Computed values

formula; symmetry; system; expt.; functional; theoretical energy band gap [eV]
β-silver(I) telluride; -; -; band gap = 0.06 eV (bulk); r²SCAN0; 0.88
Magnéli phase O9V5; P-1, triclinic; -; band gap = 0.2 eV; LDA; 0.00
chromium(III) oxychloride (CrOCl); Pmmn, orthorhombic; geometry from r2SCAN+U with rVV10 dispersion; band gap = 2.8 eV; r²SCAN+DMFT on the frontier bands at 600 K, paramagnetic; 4.30
1T-zirconium(IV) sulfide; -; -; band gap = 1.82 eV; PBE; 1.13
chalcopyrite cadmium silicon phosphide; -; single point on the r2SCAN geometry; band gap = 2.2 eV; evGW0; 2.24
gadolinium calcium oxyborate (Ca4GdO(BO3)3); Cm, monoclinic; -; -; rVV10; 3.21
1T-titanium diselenide; P-3m1, trigonal; -; band gap = 0.07 eV; HSEsol; 0.00
ottemannite Sn2S3; Pnma; -; band gap = 1.1 eV; optB86b-vdW; 0.50